DFT results

S (P3221), +3% biaxial strain in the (11-20) plane by HSE06+D3 -> calculated minimum direct energy gap 3.298 eV, hole eff. mass (directional harmonic avg.) 1.513 m_e, strain energy 9.944 meV atom⁻¹, avg. in-plane stress (+ = tension) 1.996 GPa
InAl5P2As4 (P3m1), -1.5% (0001) biaxial strain, out-of-plane dimension fixed by r2SCAN+D3(BJ) -> calculated minimum direct energy gap 1.769 eV
scandium oxide (Pbca), under biaxial strain of +1.2% in the (100) plane by GW (G0W0 from r2SCAN) -> calculated minimum direct energy gap 6.356 eV [expt.: unstrained Sc2O3 (cubic, Ia-3): band gap = 6.0 eV]
BaSn2Te3 (P-3m1), +1.2% uniaxial strain along [0001] by HSE06 -> calculated minimum direct energy gap 0.989 eV, strain energy 0.638 meV atom⁻¹, axial stress under uniaxial loading (tensile positive) 0.492 GPa
BiNS2F6 (Cmmm) by PBEsol -> calculated minimum direct energy gap 2.122 eV
α-quartz GeO2 (P3121), -0.75% uniaxial strain along [1-100] by HSE06 -> calculated minimum direct energy gap 5.625 eV [expt.: unstrained GeO2 (hexagonal, quartz type, P3121): band gap = 6.6 eV]
TlGaF6 (R-3), same cell size and shape as InGaF6 by GW (G0W0 from r2SCAN) -> calculated minimum direct energy gap 6.201 eV
SiO2 (P6222), +2.4% uniaxial strain along [0001] by M05-2X -> calculated minimum direct energy gap 10.80 eV [expt.: unstrained SiO2 (P42/mnm): optical gap = 8.75 eV (single crystal, 290 K, optical absorption threshold)]
RbMg2Zn2As3 (P-4m2) by HSE06 -> calculated minimum direct energy gap 1.805 eV
C16H6N4O4 (P2_1), at a pressure of 1.5 GPa by r2SCAN+rVV10 -> calculated minimum direct energy gap 1.498 eV
4H-germanium carbide by GW (G0W0 from PBEsol) -> calculated minimum direct energy gap 4.136 eV
C6HF5O (Cc), ε_[100] = -1%, uniaxial by PBEsol0 -> calculated minimum direct energy gap 5.013 eV
C6H7NO3 (P2_1/m), at a pressure of 1.5 GPa by HSE03 -> calculated minimum direct energy gap 4.069 eV
cubic spinel germanium nitride, under biaxial strain of -0.8% in the (110) plane by HSE06 -> calculated minimum direct energy gap 3.531 eV, optical transition energy (median) 9.920 eV, strain energy 2.567 meV atom⁻¹, avg. in-plane stress (+ = tension) -5.072 GPa
V2Se5 (Pmmn) by mBEEF -> calculated minimum direct energy gap 0.595 eV
ordered K0.5Rb2.5AgBr2 (C2/m), ε_[100] = -1.5%, uniaxial by PBEsol -> calculated minimum direct energy gap 1.951 eV